Computed values

Crystal	Space group	Case	Theory	Remark	Result	expt.
(112̄0) AlMoTiC surface	No. 186	7.5 Å thick layer	v2-sregTM	-	density of states within about 0.2 eV of the Fermi level 0.584 states/eV per atom	-
K₄H₃F	No. 221	neutral missing F atom, calculated in a cell of 32 atoms	r²SCAN	-	net spin moment of the cell 1 μB; largest spin moment on one atom 0.015 μB	-
MoSiC₂	No. 115	-	LDA	doubtful: it includes the strain energy of another functional's geometry	formation energy 0.43 eV per atom	-
Cu5Co2PtNi6	Cm	-	EAM (force field)	-	volume 11.4 Å³ per atom	-
VCo3	P63/mmc	(0001) surface, 12.0 Å film	r²SCAN	doubtful	magnetic moment 0.55 μB per atom	-
Zr2Pt2GaBi	I-42d	-	PBEsol	-	electron effective mass 0.82 electron masses	-
(101̄0) Al₃RuNb₂ surface	No. 194	8.9 Å thick layer	PBEsol	-	surface energy 1.94 J/m²	-
BiTaTi₂	-	slab model of the (110) surface, roughly 12 Å in thickness, outermost Bi sites occupied by P	r²SCAN	-	work function 4.05 eV	-
NbTaNa₂O₆	No. 146	-	HSE06	doubtful: it includes the strain energy of another functional's geometry	energy of mixing from NaTaO3 and NaNbO3 in the R3c structure -0.833 meV/atom	-
Zn₃Ni₂IrZr₃	No. 189	-	PBEsol+DMFT	-	largest lasting moment of a d shell in the paramagnet 0.050 μB; largest instantaneous moment of a d shell 1.024 μB; mass enhancement of the quasiparticles 1.050	-
TaMoSi	Ima2	(010) surface, 12.0 Å film	HSE06	-	theoretical band gap 0.00 eV	-
(100) Cu₂MgGeSe₄ surface	No. 121	8.6 Å thick layer	HISS	-	electron affinity 4.44 eV	-
Ni₄Sc₃Ge₄	No. 71	As incorporated on the Ge sublattice (9-fold site), 1 of 12 replaced	PBEsol	-	substitution energy -0.66 eV	-
(111) Sn₂Cu surface	No. 225	14.8 Å thick layer	PBEsol	-	work function 4.20 eV	-
SnAg₂Se₃	No. 36	-	PET-OMat-S (machine-learned potential)	-	formation energy -0.25 eV per atom	-
(101̄1) ilmenite-type magnesium metagermanate surface	-	16.4 Å thick layer	SCAN	doubtful: it includes the strain energy of another functional's geometry	surface energy 1.90 J/m²	-
antifluorite lithia	-	Sb incorporated on the Li sublattice, 1 of 16 replaced	B3LYP	-	theoretical widest gap near the Fermi level 2.868 eV; theoretical gap between filled and empty levels 2.868 eV	undoped Li2O (Fm-3m): band gap 8.0 eV
MoWTaSi₆	No. 107	-	r2SCAN-L	-	density of states within about 0.4 eV of the Fermi level 0.206 states/eV per atom	-
SnCdSCl₂	No. 63	2D sheet, layer count 1	r²SCAN	-	ionization energy 6.41 eV	-
GeSi5	R32	-	HSE06	-	formation energy 0.02 eV per atom	-
(010) Sc₃GeTe₂ surface	No. 15	18.1 Å thick layer	SOGGA	doubtful: it includes the strain energy of another functional's geometry	surface energy 1.45 J/m²	-
CuCoS2	R-3m	(11-20) surface, 11.6 Å film	PBEsol	-	electron affinity 5.30 eV	-
Ni₄WNb₃Ge₄	No. 6	-	PBEsol	-	density of states within about 0.4 eV of the Fermi level 0.572 states/eV per atom; energy of mixing from NbNiGe and WNiGe in the Pnma structure -5.875 meV/atom	-
AlGaIn₄P₆	No. 156	neutral missing P atom (site 4 of 6), calculated in a cell of 48 atoms	DD-RSH-CAM	doubtful	net spin moment of the cell 0.000 μB; largest spin moment on one atom 0.000 μB	-